At the PBE level, C1 N3 Nb1 W3 (Cm, No. 8) (under biaxial strain of -3% in the (001) plane) shows a longest distance from Nb to its first shell of neighbours of 2.208 Å and a strain normal to the (001) plane of 1.909 %. According to PBE, Ge5 Si1 (P3m1, No. 156) (at a pressure of 0.5 GPa) has a volume of 23.2 Å³ per atom. According to PBE+D3(BJ), KF (Fm-3m) has a volume of 19.1 Å³ per atom. Experiment gives KF (Fm-3m) a volume of 19.11 Å³/atom (diffraction). According to GLLB-SC, O8 Si3 Ti1 (P3, No. 143) (at a pressure of 1.5 GPa) has a mean electron mass of 4.67 electron masses. At the PET-OMAD-S+D3(BJ) (machine-learned potential) level, β-antimony(III,V) oxide (+3% [100] uniaxial strain) shows an energy relative to the unstrained cell of 7.311 meV/atom and a uniaxial stress, positive in tension of 6.236 GPa. According to r2SCAN+D4, cubic perovskite lanthanum aluminum oxide (under biaxial strain of +0.8% in the (001) plane) has a volume of 10.9 Å³ per atom. When unstrained LaAlO3 (Pm-3m) is measured, the volume is 11.08 Å³/atom (diffraction). According to rSCAN, WC-type MoN (P-6m2) (+2.4% biaxial strain in the (0001) plane, other dimensions held) has a density of states within about 0.2 eV of the Fermi level of 0.569 states/eV per atom, a mean Fermi velocity of 6.030 10⁵ m/s, an energy relative to the unstrained cell of 27.37 meV/atom and a mean in-plane stress, positive in tension of 17.53 GPa. At the rev-vdW-DF2 level, Al1 B1 N3 Sc1 (Cmcm, No. 63) shows an energy of formation of -1.08 eV per atom. At the r2SCAN level, Cu1 F6 Fe1 Sr1 (P-31c, No. 163) shows a net moment of 0.56 μB per atom. At the MACE-MPA-0 (machine-learned potential) level, Heusler Co2MnGa (at a pressure of 4 GPa) shows a volume of 11.6 Å³ per atom. According to PET-OMAD-S (machine-learned potential), ordered Zr0.8Hf0.2O2 (R-3m, No. 166) has a volume of 10.8 Å³ per atom. At the HSE06 level, an ultrathin sheet of Bi1 In1 Se3 (+0.75% in-plane biaxial strain) (remark: doubtful) shows an ionization potential of 6.26 eV. According to PET-OMAD-S (machine-learned potential), ordered Sc0.25Al0.75N (P-43m, No. 215) has an energy of formation of -1.46 eV per atom. According to PBEsol, Na9 Sn4 (Cmcm, No. 63) (under biaxial strain of +1% in the (001) plane) has a density of states within about 0.4 eV of the Fermi level of 0.284 states/eV per atom, an energy relative to the unstrained cell of 0.938 meV/atom and a mean in-plane stress, positive in tension of 0.533 GPa. At the PET-OMat-S (machine-learned potential) level, Co2 Pd1 Pt1 Si4 (Pm, No. 6) (remark: without LO-TO splitting) shows a top optical phonon of 407 cm⁻¹. According to r2SCAN, WReO6 (Pmma) has a density of states within about 0.4 eV of the Fermi level of 0.130 states/eV per atom. At the rev-vdW-DF2 level, Mo3 Se6 Te2 W1 (P3m1, No. 156) (+2% [1-100] uniaxial strain, lateral dimensions fixed) shows a hole mass (harmonic mean over directions) of 1.147 m_e, an energy relative to the unstrained cell of 4.085 meV/atom and a uniaxial stress, positive in tension of 3.098 GPa. At the revPBE+D3(BJ) level, ordered AgCl0.5Br0.5 (R-3m, No. 166) (under biaxial strain of -1.5% in the (0001) plane) shows an energy relative to the unstrained cell of 0.691 meV/atom and a mean in-plane stress, positive in tension of -0.358 GPa. At the PET-OMat-S (machine-learned potential) level, Hg1 Se1 Te2 Zn2 (P3m1, No. 156) (under biaxial strain of -3.6% in the (0001) plane) (remark: without LO-TO splitting) shows a top optical phonon of 207 cm⁻¹. At the WC level, AlB2-type vanadium diboride (-0.8% [1-100] uniaxial strain) shows a calculated band gap of 0.00 eV. In experiments on unstrained VB2 (P6/mmm), the band gap is 0 eV (a metal, no gap). At the WC level, Ni2 Pd1 Pt1 (Pmmm, No. 47) shows a calculated band gap of 0.00 eV. According to EAM (force field), L10 NiFe (-0.75% [001] uniaxial strain) has a lowest optical phonon at the zone centre (negative if imaginary) of 384.6 cm⁻¹. According to PBE, Nb1 O8 Ti1 V2 (C2/m, No. 12) (under biaxial strain of +1% in the (010) plane) has a longest distance from V to its first shell of neighbours of 2.031 Å and a strain normal to the (010) plane of -0.592 %. At the r2SCAN+D3(BJ) level, beta-lithium sulphate (-2.25% [010] uniaxial strain, lateral dimensions fixed) shows an energy relative to the unstrained cell of 1.504 meV/atom and a uniaxial stress, positive in tension of -1.908 GPa. According to MACE-MPA-0 (machine-learned potential), Al2 O6 Sr1 Zr1 (P4/mmm, No. 123) (at a pressure of 2 GPa) has a volume of 10.2 Å³ per atom. At the PBE+D3(BJ) level, ordered SnS1.5Se0.5 (P3m1, No. 156) (under biaxial strain of -1% in the (0001) plane) shows a volume of 23.1 Å³ per atom. According to rev-vdW-DF2, Ge4 S2 Se1 Te1 (Pm, No. 6) has a shortest distance from Ge to its first shell of neighbours of 2.435 Å and a longest distance from Ge to its first shell of neighbours of 2.806 Å. According to PBE+D3(BJ), Re2S3Te (P3m1) has a volume of 18.5 Å³ per atom. According to MACE-MPA-0+D3(BJ) (machine-learned potential), As1 Ga1 In1 P1 (Pmm2, No. 25) (under biaxial strain of -0.75% in the (001) plane) has an energy relative to the unstrained cell of 0.672 meV/atom and a mean in-plane stress, positive in tension of -0.599 GPa. At the r2SCAN level, MgSnN2 (magnesium tin nitride) (P3m1, No. 156) (fixed MgGeN2 cell) shows an elastic constant C33 of 348.8 GPa, an elastic constant C44 of 29.26 GPa, a Poisson's ratio (Hill average) of 0.404, a longitudinal speed of sound in a polycrystal of 7.266 km/s, a transverse speed of sound in a polycrystal of 2.920 km/s and an elastic Debye temperature of 431.0 K. At the optB88-vdW level, tetragonal Ba-122 shows a density of states within about 0.2 eV of the Fermi level of 0.610 states/eV per atom. At the MACE-MPA-0 (machine-learned potential) level, Nd1 O1 Sb1 Zn1 (P4/nmm, No. 129) shows a volume of 21.1 Å³ per atom.